We ran DFT-PBEsol on LiAgGa2 (Fm-3m, #225) and found that its wavenumber of the lowest-lying optical phonon at the Brillouin zone centre (negative if imaginary) is 122.2 cm^-1.

When Pb2B2O5 (P-1, #2) is calculated with DFT-PBEsol, the average electron effective mass is 0.64 m0.

We ran PET-MAD-S 1.6 (machine-learned potential) on SnSi2 (P3m1, #156) and found that its cell volume per atom is 25 Å³/atom.

We ran DFT-PBE on HfVSi (F-43m) and found that its total magnetic moment per atom is 1.3 μB/atom.

When ordered AlP0.5As0.5 (R3m, #160) is calculated with DFT-PBEsol, the average electron effective mass is 0.31 m0.

When a 2D form of TaWSe4 is calculated with DFT (LDA) (remark: doubtful: it includes the strain energy of another functional's geometry), the formation enthalpy is -0.6 eV per atom.

We ran rSCAN on NaTl (Cmmm) and found that its density of states N(E) averaged over approximately E_F ± 0.4 eV is 0.483 states/eV per atom.

When thortveitite-type In2Ge2O7 (-2.4% uniaxial strain along [001]) is calculated with MACE-MPA-0+D3(BJ) (machine-learned potential), the total energy per atom referenced to zero strain is 3.028 meV atom⁻¹ and the uniaxial normal stress (compression negative) is -2.985 GPa.

We ran PBE+rVV10L on Na2PbO2 (C2/c, #15) and found that its calculated band gap is 1.8 eV.

We ran optB88-vdW on 2H-SnS2 (P-3m1) and found that its calculated minimum direct band gap is 0.977 eV. When SnS2 (P-3m1) is measured, the smallest direct gap is 2.88 eV (optical measurement).

When fcc Ac is calculated with DFT-PBEsol (remark: doubtful), the ⟨v_F⟩ is 4.036 10⁵ m/s.

When ferroelectric orthorhombic HfO2 (+1% uniaxial strain along [100]) is calculated with GW (G0W0 from PBE), the calculated minimum direct band gap is 6.223 eV. Measurements on unstrained HfO2 (monoclinic, P21/c) find a smallest direct gap of 5.61 eV (powder, 300 K, diffuse reflectance).

We ran DFT-PBEsol on D022 NbAl3 (I4/mmm, #139) (+2.25% biaxial strain in the (001) plane) and found that its cell parameter a is 3.912 Å, its c lattice constant is 8.502 Å, its mass density is 4.438 g/cm3, its mean nearest-neighbor separation is 2.766 Å, its minimum first-shell coordination distance d_min of Al is 2.766 Å and its distance from Al to its farthest first-shell neighbor is 2.888 Å. Experiment gives unstrained NbAl3 (DO22, I4/mmm) a density of 4.5 g/cm³ (approximate). Experiment gives unstrained NbAl3 (D0_22, I4/mmm) a = 3.841, c = 8.609 Å.

When ilmenite-type MnSnO3 (R-3, #148) (-2.25% biaxial strain in the (0001) plane) is calculated with DFT (LDA), the total magnetic moment per atom is 0.0 μB/atom.

We ran DFT-PBE on B2 BeNi (+1.6% biaxial strain in the (001) plane) and found that its density of states N(E) averaged over approximately E_F ± 0.2 eV is 0.460 states/eV per atom, its ⟨v_F⟩ is 4.788 10⁵ m/s, its total energy per atom referenced to zero strain is 2.556 meV atom⁻¹ and its average in-plane normal stress (+ tensile, − compressive) is 3.447 GPa.

We ran DFT-r2SCAN on LaZr3Si4 (Pm, #6) (-1.5% biaxial strain in the (001) plane) and found that its distance from Si to its farthest first-shell neighbor is 3.215 Å and its strain perpendicular to the (001) plane is 1.467 %.

We ran BLYP on HfNbC2 (R-3m, #166) and found that its density of states N(E) averaged over approximately E_F ± 0.4 eV is 0.319 states/eV per atom.

When alpha-GeTe (-1.5% biaxial strain in the (11-20) plane, other dimensions held) is calculated with SevenNet-0 (machine-learned potential) (remark: without LO-TO splitting), the top zone-centre optical mode is 120 cm^-1. Measurements on unstrained GeTe (rhombohedral, R3m) find a highest zone-centre phonon of 122 cm⁻¹ (A1 mode, Raman).

We ran DFT-PBEsol on In3BN4 (P3m1, #156) (remark: without LO-TO splitting) and found that its top zone-centre optical mode is 1154 cm^-1.

We ran DFT-r2SCAN on YSc4AlN6 (Cm, #8) (remark: doubtful) and found that its average electron effective mass is 0.28 m0.

When SiSeBr2 (C2/m) is calculated with DFT-r2SCAN, the density of states N(E) averaged over approximately E_F ± 0.2 eV is 0.257 states/eV per atom.

We ran rSCAN on Mn3Sn (I4/mmm, #139) and found that its density of states N(E) averaged over approximately E_F ± 0.2 eV is 0.480 states/eV per atom, its ⟨v_F⟩ is 3.423 10⁵ m/s, its spin polarisation in the vicinity of the Fermi level is -57.12 % and its largest atomic spin magnetic moment is 3.683 μB. Experiment gives Mn3Sn (phase not stated) an ordered moment of 3 μB (for Mn, approximate, non-collinear 120 degree order).

When WMoSTe2Se (Pmn21, #31) (+3.6% biaxial strain in the (010) plane) is calculated with MACE-MPA-0+D3(BJ) (machine-learned potential), the cell volume per atom is 23 Å³/atom.

We ran DFT-PBEsol on Hf2TiSiO8 (Cmm2) and found that its formation enthalpy is -3.2 eV per atom.

When In2GaN2Sb (Imm2, #44) is calculated with PET-OMat-S (machine-learned potential) (remark: without LO-TO splitting), the top zone-centre optical mode is 517 cm^-1.

We ran DFT-r2SCAN on WMo3C4 (Pmm2) and found that its cell parameter a is 2.826 Å, its lattice parameter b is 5.831 Å, its c lattice constant is 5.050 Å, its mass density is 10.37 g/cm3, its mean nearest-neighbor separation is 2.193 Å and its minimum first-shell coordination distance d_min of C is 2.191 Å.

When HfTiBr5Cl3 (P1, #1) (+3% biaxial strain in the (001) plane) is calculated with PBE+D3(BJ) (remark: doubtful), the harmonic average of the effective mass of holes over crystal directions is 1.665 m0.

We ran DFT-PBE on HfTiSi2O8 (I-4m2) (+2.4% biaxial strain in the (001) plane) and found that its strain perpendicular to the (001) plane is -1.449 %.

We ran CHGNet 0.3.0 (machine-learned potential) on cubic perovskite CsSrBr3 and found that its v_L (polycrystal) is 2.328 km/s, its transverse sound velocity v_t of the polycrystalline aggregate is 1.084 km/s and its elastic Debye temperature θ_D is 102.6 K.

We ran DFT-r2SCAN on TaMoS4 (P-6m2, #187) (+3.6% biaxial strain in the (0001) plane) and found that its density of states N(E) averaged over approximately E_F ± 0.2 eV is 0.406 states/eV per atom.

We ran PET-MAD-S 1.6 (machine-learned potential) on TaWMoP3 (Amm2, #38) and found that its formation enthalpy is -0.7 eV per atom.

When HfZr4TiN6 (Cm, #8) is calculated with DFT-PBE, the cell volume per atom is 12 Å³/atom.